First-principles data

Crystal, Symmetry, Case, Method, Result, measured
Hf3PO, No. 63, -, SevenNet-l3i5 (machine-learned potential), lowest optical phonon at the zone centre (negative if imaginary) 65.73 cm⁻¹, -
CaMg2Ge2, I4/mmm, -, DFT (r2SCAN), lowest optical phonon at the zone centre (negative if imaginary) 85.75 cm⁻¹, -
MgGaAlO4, No. 160, -, DFT (PBEsol), lowest optical phonon at the zone centre (negative if imaginary) 129.5 cm⁻¹; mean electronic relative permittivity 3.520; long-wavelength refractive index (mean over directions) 1.876; birefringence (extraordinary less ordinary index) 0.002, -
ZnCd5Se5Te, No. 143, -, PET-OMat-S (machine-learned potential), lowest optical phonon at the zone centre (negative if imaginary) 34.49 cm⁻¹, -
Zn2Pd8Sb, No. 12, -, PET-OMat-S (machine-learned potential), lowest optical phonon at the zone centre (negative if imaginary) 61.50 cm⁻¹, -
In5Pd, No. 123, -, DFT-LDA, lowest optical phonon at the zone centre (negative if imaginary) 55.64 cm⁻¹, -
YSc2S, No. 166, -, hybrid DFT (HSE06), lowest optical phonon at the zone centre (negative if imaginary) 82.27 cm⁻¹, -
Si5Sn, No. 65, -, DFT (PBEsol), lowest optical phonon at the zone centre (negative if imaginary) -72.58 cm⁻¹, -
Au3La4Ge, No. 25, -, PET-OMat-S (machine-learned potential), lowest optical phonon at the zone centre (negative if imaginary) 19.95 cm⁻¹, -
Bi2LuY, No. 123, lattice parameters set to YUBi2 values, hybrid DFT (HSE06), lowest optical phonon at the zone centre (negative if imaginary) 42.62 cm⁻¹, -
HgLiRbTe2, No. 119, -, DFT (r2SCAN), lowest optical phonon at the zone centre (negative if imaginary) 43.19 cm⁻¹, -
Mo4Hf3N7, No. 12, -, DFT (PBEsol), lowest optical phonon at the zone centre (negative if imaginary) -26.30 cm⁻¹, -
alpha-cristobalite GeO2, P41212, -, DFT (PBEsol), lowest optical phonon at the zone centre (negative if imaginary) 71.34 cm⁻¹; mean electronic relative permittivity 2.960; long-wavelength refractive index (mean over directions) 1.720; birefringence (extraordinary less ordinary index) -0.008, "GeO2 (P42/mnm): electronic permittivity 4.4 (along c); GeO2 (crystalline, 4-coordinated Ge, P3121): refractive index 1.708 (at 589 nm, mean over crystal directions if anisotropic); GeO2 (hexagonal, P3121): size of the birefringence 0.04"
Ga6ScMg5La3, No. 22, -, MACE-MPA-0 (machine-learned potential), lowest optical phonon at the zone centre (negative if imaginary) 59.03 cm⁻¹, -
Mg2CuHg3O6, C2/m, -, MACE-MPA-0 (machine-learned potential), lowest optical phonon at the zone centre (negative if imaginary) 59.47 cm⁻¹, -
InLaGeN2O2, No. 156, -, MACE-MPA-0 (machine-learned potential), lowest optical phonon at the zone centre (negative if imaginary) 79.49 cm⁻¹, -
Sr2CaAl7, P-4m2, -, MACE-MPA-0 (machine-learned potential), lowest optical phonon at the zone centre (negative if imaginary) 59.78 cm⁻¹, -
Sc2IrCoGa4, Amm2, -, SevenNet-0 (machine-learned potential), lowest optical phonon at the zone centre (negative if imaginary) 59.38 cm⁻¹, -
AgNbGe2, No. 129, -, DFT (PBEsol), lowest optical phonon at the zone centre (negative if imaginary) 58.99 cm⁻¹, -
TaAg2LiSe4, No. 111, -, DFT (PBEsol), lowest optical phonon at the zone centre (negative if imaginary) 40.95 cm⁻¹; mean electronic relative permittivity 4.848; long-wavelength refractive index (mean over directions) 2.202, -
Al2Au6Ni3Ir, No. 156, -, PET-OMat-S (machine-learned potential), lowest optical phonon at the zone centre (negative if imaginary) 30.57 cm⁻¹, -
BiZr, No. 198, -, HSE12, lowest optical phonon at the zone centre (negative if imaginary) 77.79 cm⁻¹, -
Zn2KCsAs2, No. 164, -, DFT (PBEsol), lowest optical phonon at the zone centre (negative if imaginary) 41.87 cm⁻¹, -
Al2GaScO6, No. 164, lattice parameters set to ScInAl2O6 values, DFT (PBEsol), lowest optical phonon at the zone centre (negative if imaginary) 105.0 cm⁻¹; mean electronic relative permittivity 4.104; long-wavelength refractive index (mean over directions) 2.026; birefringence (extraordinary less ordinary index) -0.093, -
Pt7V5, No. 12, -, PET-OMat-S (machine-learned potential), lowest optical phonon at the zone centre (negative if imaginary) 67.61 cm⁻¹, -
Pd2BiTe, P-6m2, -, MACE-MPA-0 (machine-learned potential), lowest optical phonon at the zone centre (negative if imaginary) 64.47 cm⁻¹, -
K2S3, No. 36, uniaxial [100] strain of +2.4%, DFT (PBEsol), lowest optical phonon at the zone centre (negative if imaginary) 61.85 cm⁻¹, -
CdPbSe2, No. 122, -, DFT (PBEsol), lowest optical phonon at the zone centre (negative if imaginary) 26.24 cm⁻¹; mean electronic relative permittivity 7.872; long-wavelength refractive index (mean over directions) 2.806, -
Cs2Cd2SbBi, No. 99, -, DFT (PBEsol), lowest optical phonon at the zone centre (negative if imaginary) 22.61 cm⁻¹, -
AgCo2Ge4, No. 166, -, DFT (PBEsol), lowest optical phonon at the zone centre (negative if imaginary) 77.57 cm⁻¹, -
TlCuSe2, No. 115, -, BEEF-vdW, lowest optical phonon at the zone centre (negative if imaginary) 39.22 cm⁻¹, -
HfGeSi4N8, No. 6, -, GFN1-xTB (tight binding), lowest optical phonon at the zone centre (negative if imaginary) 32.77 cm⁻¹, -